Computed values

With GGA-PBEsol, we obtain for FeV2O4 (No. 227) an elastic stiffness constant C33 of 241 GPa, an elastic stiffness constant C44 of 52.7 GPa and an elastic stiffness constant C66 of 52.7 GPa.
With rVV10, we obtain for EuO (Fm-3m) a total magnetic moment per atom of 3.46 Bohr magnetons per atom. When EuO (Fm-3m) is measured, the saturation moment per atom is 3.4 μB (NaCl type, 0 K).
Calculations on 6H-B Ba3NiSb2O9 with LDA yield an E_form of -2.29 eV atom⁻¹.
With r2SCAN0, we obtain for tetragonal BaO2 (No. 139) a unit-cell edge length a of 3.793 angstrom and a cell parameter along the c axis of 6.819 angstrom. Experiment gives it a = 3.802, c = 6.779 Å (diffraction).
Calculations on Sr2CdGe2OS6 (P-421m) with HSE06 yield a unit-cell edge length a of 9.685 angstrom and a cell parameter along the c axis of 6.251 angstrom. As measured, it has a = 9.608 Å (single crystal, 296 K, single-crystal X-ray diffraction).
Calculations on K4Nb2S11 (No. 29) with vdW-DF-cx yield a calculated smallest direct gap of 1.38 eV.
With r2SCANh, we obtain for alpha-TiPt a unit-cell edge length a of 4.591 angstrom, a cell parameter along the b axis of 2.762 angstrom and a cell parameter along the c axis of 4.851 angstrom. When TiPt (Pmma) is measured, a = 4.55 Å (powder, X-ray diffraction, on the paper's own axes).
With HSEsol, we obtain for SrGa2S4 (No. 70) a volume per atom of 22.9 Å3/atom.
With HSE06, we obtain for B1 BaS (structure relaxed with r2SCAN+rVV10) a calculated bandgap of 3.12 eV. Experiment gives BaS (Fm-3m) an optical gap of 3.88 eV (at an unstated temperature).
Calculations on orthorhombic LaScO3 with PBE0 yield a unit-cell edge length a of 5.790 angstrom, a cell parameter along the b axis of 8.085 angstrom and a cell parameter along the c axis of 5.661 angstrom. Experimentally, it has a = 5.791, b = 8.095, c = 5.68 Å (diffraction, on the paper's own axes).
With HSE06, we obtain for chalcopyrite CuGaS2 (No. 122) a volume per atom of 18.9 Å3/atom. As measured, CuGaS2 (I-42d) has a volume of 18.75 Å³/atom (diffraction).
Calculations on PrAlO3 (R-3c) with LAK (remark: 4f levels left out) yield a calculated smallest direct gap of 4.69 eV.